First-principles data

Cu2CdO4 [No. 141] | LDA | lattice constant a: 5.429 Å | density: 6.210 g/cm³ | mean distance to the nearest neighbour: 1.869 Å | shortest distance from Cu to another atom: 1.822 Å
SrCdOTe [No. 63] | rev-vdW-DF2 | lattice constant a: 4.244 Å | lattice constant b: 14.55 Å | lattice constant c: 6.295 Å | density: 5.873 g/cm³ | mean distance to the nearest neighbour: 2.500 Å
MgCd3Cu2O6 [No. 156] | r2SCAN | lattice constant a: 3.563 Å | lattice constant c: 14.82 Å | density: 5.958 g/cm³ | mean distance to the nearest neighbour: 2.051 Å | shortest distance from Cu to its first shell of neighbours: 1.859 Å | longest distance from Cu to its first shell of neighbours: 2.154 Å
TaNi3 [Pmmn], -3.6% uniaxial strain along [001] | PBEsol | lattice constant a: 4.240 Å | lattice constant b: 5.111 Å | lattice constant c: 4.331 Å | density: 12.63 g/cm³ | mean distance to the nearest neighbour: 2.455 Å | shortest distance from Ni to its first shell of neighbours: 2.442 Å; vs experiment: TaNi3 (Pmmn): a = 4.25, b = 5.114, c = 4.542 Å (diffraction, on the paper's own axes)
SrCaZr2O6 [No. 123] | PBE | lattice constant a: 4.155 Å | lattice constant c: 8.308 Å | density: 4.703 g/cm³ | mean distance to the nearest neighbour: 2.243 Å | shortest distance from Zr to another atom: 2.058 Å
rock-salt InTe, 4.5 GPa | PBE | lattice constant a: 6.101 Å | density: 7.091 g/cm³ | mean distance to the nearest neighbour: 3.050 Å | shortest distance from Te to its first shell of neighbours: 3.050 Å | longest distance from Te to its first shell of neighbours: 3.050 Å | change in volume: -8.612 %; vs experiment: InTe (I4/mcm) at ambient pressure: density = 6.29 g/cm³ (298 K); InTe (NaCl type, Fm-3m): a = 6.154 Å (metastable, retained from high pressure, X-ray powder diffraction)
FeB [Pnma], -1.5% biaxial strain in the (001) plane | PBEsol | lattice constant a: 5.235 Å | lattice constant b: 2.897 Å | lattice constant c: 4.009 Å | density: 7.282 g/cm³ | mean distance to the nearest neighbour: 1.936 Å | shortest distance from B to its first shell of neighbours: 1.781 Å; vs experiment: FeB (Pnma): a = 5.501, b = 2.948, c = 4.06 Å (powder X-ray diffraction, on the paper's own axes); unstrained FeB (Pnma): density = 6.75 g/cm³
wurtzite GaAs | PBE | lattice constant a: 4.053 Å | lattice constant c: 6.679 Å | density: 5.055 g/cm³ | mean distance to the nearest neighbour: 2.487 Å; vs experiment: a = 3.989, c = 6.564 Å (powder); GaAs (zincblende, F-43m): density = 5.3 g/cm³ (300 K)
ScGaAl2P4 [No. 123] | r2SCAN | lattice constant a: 3.642 Å | lattice constant c: 10.28 Å | density: 3.564 g/cm³ | mean distance to the nearest neighbour: 2.524 Å | shortest distance from Sc to its first shell of neighbours: 2.575 Å | longest distance from Sc to its first shell of neighbours: 2.662 Å
Cd2SSe [R3m], +2% biaxial strain in the (0001) plane | PBEsol | lattice constant a: 4.285 Å | lattice constant c: 20.26 Å | density: 5.196 g/cm³ | mean distance to the nearest neighbour: 2.563 Å | shortest distance from S to its first shell of neighbours: 2.526 Å | longest distance from S to its first shell of neighbours: 2.573 Å
RuH3 [No. 167], 8 GPa | PBE | lattice constant a: 4.379 Å | lattice constant c: 8.578 Å | density: 7.282 g/cm³ | mean distance to the nearest neighbour: 1.746 Å | shortest distance from Ru to its first shell of neighbours: 1.746 Å | longest distance from Ru to its first shell of neighbours: 1.746 Å
In2Ga3AlAs6 [No. 1], -1.2% (001) biaxial strain | r2SCAN | lattice constant a: 4.045 Å | lattice constant b: 6.787 Å | lattice constant c: 10.72 Å | density: 5.259 g/cm³ | mean distance to the nearest neighbour: 2.462 Å | shortest distance from Ga to its first shell of neighbours: 2.426 Å
Ge [P43212], +1.2% uniaxial strain along [110] | PBE | lattice constant a: 6.039 Å | lattice constant c: 7.156 Å | density: 5.546 g/cm³ | mean distance to the nearest neighbour: 2.526 Å | shortest distance from Ge to its first shell of neighbours: 2.525 Å | longest distance from Ge to its first shell of neighbours: 2.556 Å; vs experiment: Ge (γ, tP12, P43212): density = 5880 kg/m³ (metastable, decompressed from high pressure); unstrained Ge (st12, P43212): a = 5.93, c = 6.98 Å
WMo6 [No. 148], -1% (0001) biaxial strain | PBEsol | lattice constant a: 11.61 Å | lattice constant c: 2.745 Å | density: 11.80 g/cm³ | mean distance to the nearest neighbour: 2.693 Å | shortest distance from Mo to its first shell of neighbours: 2.692 Å | longest distance from Mo to its first shell of neighbours: 2.745 Å
SnSb2O4 [No. 166] | PBE+D3(BJ) | lattice constant a: 3.537 Å | lattice constant c: 30.88 Å | density: 6.345 g/cm³ | mean distance to the nearest neighbour: 2.336 Å | shortest distance from O to its first shell of neighbours: 2.217 Å | longest distance from O to its first shell of neighbours: 2.592 Å
Ti2CN [No. 25], -1.2% (100) biaxial strain | PBE | lattice constant a: 2.700 Å | lattice constant b: 2.942 Å | lattice constant c: 5.091 Å | density: 5.000 g/cm³ | mean distance to the nearest neighbour: 2.165 Å | shortest distance from N to its first shell of neighbours: 2.163 Å
Nb2SeTe3, sheet, +0.8% uniaxial strain along a shortest lattice vector | PBEsol | lattice constant a: 3.569 Å | lattice constant b: 6.198 Å | mean distance to the nearest neighbour: 2.668 Å | height between the outermost atoms: 3.750 Å | shortest distance from Se to its first shell of neighbours: 2.557 Å | longest distance from Se to its first shell of neighbours: 2.563 Å
Ti4Co5Pt [P4/mmm], +1% biaxial strain in the (001) plane | PBE | lattice constant a: 3.057 Å | lattice constant c: 14.16 Å | density: 8.552 g/cm³ | mean distance to the nearest neighbour: 2.514 Å | shortest distance from Pt to its first shell of neighbours: 2.701 Å | longest distance from Pt to its first shell of neighbours: 3.057 Å
MgGeN2 [R3m], -0.8% biaxial strain in the (0001) plane | PBEsol | lattice constant a: 3.174 Å | lattice constant c: 16.25 Å | density: 4.391 g/cm³ | mean distance to the nearest neighbour: 1.870 Å | shortest distance from Mg to its first shell of neighbours: 1.983 Å | longest distance from Mg to its first shell of neighbours: 2.141 Å; vs experiment: unstrained MgGeN2 (Pna21): density = 4.41 g/cm³ (X-ray density, X-ray powder diffraction)
CoWP [Pnma], +0.5% biaxial strain in the (001) plane | PBE | lattice constant a: 5.815 Å | lattice constant b: 3.772 Å | lattice constant c: 6.720 Å | density: 12.34 g/cm³ | mean distance to the nearest neighbour: 2.255 Å | shortest distance from P to its first shell of neighbours: 2.193 Å
AlAs | r2SCAN | lattice constant a: 5.676 Å | density: 3.701 g/cm³ | mean distance to the nearest neighbour: 2.458 Å | shortest distance from Al to its first shell of neighbours: 2.458 Å | longest distance from Al to its first shell of neighbours: 2.458 Å; vs experiment: a = 5.66 Å (298 K), density = 3.76 g/cm³ (zincblende)
GeSi2 [No. 156] | PBE | lattice constant a: 3.919 Å | lattice constant c: 19.42 Å | density: 3.312 g/cm³ | mean distance to the nearest neighbour: 2.399 Å
LiMn4Fe3O12 [No. 204] | PBE+U | lattice constant a: 7.416 Å
GeO2 [No. 20] | PBEsol | lattice constant a: 5.033 Å | lattice constant b: 9.030 Å | lattice constant c: 8.621 Å | density: 3.547 g/cm³ | mean distance to the nearest neighbour: 1.739 Å | shortest distance from O to its first shell of neighbours: 1.726 Å; vs experiment: GeO2 (amorphous, vitreous): density = 3.637 g/cm³ (298 K)